Simulation summary

SrCu2O4 (#72) | r2SCAN+U | bulk modulus 54 GPa
KMn4As3 (#123) | r²SCAN | bulk modulus 34 GPa
RbTlAl2O4 (#146) | r²SCAN | bulk modulus 79 GPa
ScZr6NbN8 (Fm-3m) | GGA-PBEsol | bulk modulus 272 GPa
L10 PtHg | GGA-PBEsol | bulk modulus 179 GPa
Cs3KHf2O6 (#2) | r²SCAN | bulk modulus 47 GPa
TaNb5Sn2 (#115) | r²SCAN | bulk modulus 175 GPa
VB4 (#58) | r²SCAN | bulk modulus 233 GPa
CuIn3Se5 (P1) | r2SCAN+rVV10 | bulk modulus 38 GPa
MgZnSb2 (#29) | r²SCAN | bulk modulus 44 GPa
Zr4Au2B (#227) | GGA-PBEsol | bulk modulus 149 GPa
KSrSi2O6 (Fm-3m) | r²SCAN | bulk modulus 217 GPa
marcasite FeS2 (#58) | r²SCAN | bulk modulus 155 GPa [experiment: bulk modulus = 146.5 GPa (powder, high-pressure X-ray diffraction)]
LiAuSn (#194) | r²SCAN | bulk modulus 70 GPa
chalcopyrite BeSiN2 | r2SCAN+rVV10 | bulk modulus 241 GPa
NaW3Te3 (C2/m) | r2SCAN+rVV10 | bulk modulus 29 GPa
Fe6Ga2B (P-62m) | r²SCAN | bulk modulus 161 GPa
In3AlS6 (#146) | r²SCAN | bulk modulus 87 GPa
Ac2AsI2 (#166) | LDA | bulk modulus 26 GPa
Sr2In (#62) | r²SCAN | bulk modulus 22 GPa
BaRe2Os2B4 (P-4) | r²SCAN | bulk modulus 238 GPa
Mg6Ni3Mn2O12 (#5) | r2SCAN+U | bulk modulus 163 GPa
LiScTi2O6 (Pmc21) | r²SCAN | bulk modulus 178 GPa
SiPF7 (#198) | r²SCAN | bulk modulus 6 GPa
Nb5Co4CuAl2Ge3 (#119) | r²SCAN | bulk modulus 177 GPa
SrCaPbZr3O9 (#62) | r²SCAN | bulk modulus 161 GPa
ThRu4As10P2 (#12) | GGA-PBEsol | bulk modulus 149 GPa
Pt5P5HS5Cl2 (#7) | r²SCAN | bulk modulus 35 GPa
Tl2BaSnTe4 (I-42m) | r2SCAN+rVV10 | bulk modulus 25 GPa
LuBiSe2 (#166) | r2SCAN+rVV10 | bulk modulus 53 GPa
MgHgSn (#216) | r2SCAN+rVV10 | bulk modulus 47 GPa
Mg3Zr4N7 (#139) | GGA-PBEsol | bulk modulus 220 GPa